Computed values

KLaMg2O4 (space group P4/mmm), (001) biaxial strain, ε_∥ = +3%, ε_⊥ = 0 by PBE => calculated VBM–CBM gap 1.09 eV
TaRuCoAl (space group P4mm) by PBE => average DOS within approximately ±0.2 eV of the Fermi level 0.554 states/eV per atom, Fermi-surface average of v_F 3.253 10⁵ m/s
cubic RbPbI3 by PBEsol (remark: doubtful) => mean electronic dielectric constant ε_∞ 6.600, zero-frequency electronic refractive index (directional average) 2.569; vs measured: RbPbI3 (Pnma): electronic permittivity 4.82 (film, refractive index from interference)
ordered GaSb0.25As0.75 (space group P-43m), in the In4SbAs3 lattice by PBEsol => incompressibility 19 GPa
ordered Mg0.5Zn0.5Se (space group Cm) by PET-OMat-S (machine-learned potential) => mean atomic volume 25.3 Å^3/atom
cubic perovskite SrNbO3, -1.5% uniaxial deformation along [110] by WC => average DOS within approximately ±0.2 eV of the Fermi level 0.247 states/eV per atom
Hf3SnO8 (space group I-42m) by PBE => reciprocal of the direction-averaged inverse hole effective mass 1.538 mₑ
Mo3ReS7Te (space group Cm), +2.25% isotropic strain within the (100) plane by PBE+D3(BJ) => a 25.18 Å, b 3.226 Å, c-axis length 5.619 Å, ρ_calc 6.164 g/cc, mean NN distance 2.429 Å, minimum distance from Mo to its nearest neighbors 2.408 Å
FePtNi2 (space group P-6m2), -1.2% uniaxial strain along [1-100] by PBE => mean atomic volume 12.5 Å^3/atom
GaI3O9 (space group P6_3) by SevenNet-0 (machine-learned potential) => mean atomic volume 15.4 Å^3/atom; vs measured: volume 14.56 Å³/atom (290 K, diffraction)
TaNbCo4 (space group R-3m) by LDA => net magnetic moment μ 0.00 Bohr magnetons per atom
Ag3Cu3Bi2 (space group Pmm2), +1.5% isotropic strain within the (001) plane by vdW-DF-cx => average DOS within approximately ±0.2 eV of the Fermi level 0.362 states/eV per atom, strain energy 1.645 meV/atom, half-trace of the in-plane stress tensor (compression negative) 1.373 GPa
GeBi2Sb2Te7 (space group P-3m1), -1.5% uniaxial deformation along [11-20] by rev-vdW-DF2 => mean lateral strain ε_lat 0.497 %
GeSe, sheet by PET-OMAD-S (machine-learned potential) => lowest q = 0 optical phonon frequency ν_opt (minus sign if imaginary) 32.80 cm⁻¹
TiVC2 (space group P4/mmm) by PBE => average DOS within approximately ±0.2 eV of the Fermi level 0.415 states/eV per atom, Fermi-surface average of v_F 4.432 10⁵ m/s
RuMoWTiO8 (space group Pm) by PBEsol (remark: doubtful) => highest spin magnetic moment among all atomic sites 0.251 μ_B
Li2SnCl6 (space group Fm-3m) by HSE06@PBE => calculated smallest direct gap 3.543 eV
Ga2AlPAs2 (space group Imm2) by PBE => incompressibility 68 GPa
CuAu-type MgIn, (110) biaxial strain, ε_∥ = +2%, ε_⊥ = 0 by PBE => average DOS within approximately ±0.2 eV of the Fermi level 0.434 states/eV per atom, Fermi-surface average of v_F 12.37 10⁵ m/s, strain energy 5.185 meV/atom, half-trace of the in-plane stress tensor (compression negative) 1.720 GPa
diamond (C), +1.2% isotropic strain within the (001) plane by PBEsol (remark: without LO-TO splitting) => highest Γ-point phonon frequency 1290 cm⁻¹; vs measured: unstrained C (diamond, Fd-3m): highest zone-centre phonon 1331 cm⁻¹ (Raman)
orthorhombic YBa2Cu3O7, (010) biaxial strain, ε_∥ = -4.5%, ε_⊥ = 0 by SevenNet-0 (machine-learned potential) => strain energy 47.01 meV/atom, half-trace of the in-plane stress tensor (compression negative) -14.04 GPa
Cd2AsBr (space group P3m1), (0001) biaxial strain, ε_∥ = +1%, ε_⊥ = 0 by PBE => lowest q = 0 optical phonon frequency ν_opt (minus sign if imaginary) 27.91 cm⁻¹
beta-Sn (space group I4_1/amd) by PBE+D3(BJ) => mean atomic volume 27.9 Å^3/atom; vs measured: volume 27.05 Å³/atom (diffraction)
Li2TiSiO5 (space group P4/nmm), +0.75% biaxial strain in the (001) plane by r2SCAN => reciprocal of the direction-averaged inverse hole effective mass 1.505 mₑ, strain energy 0.716 meV/atom, half-trace of the in-plane stress tensor (compression negative) 1.762 GPa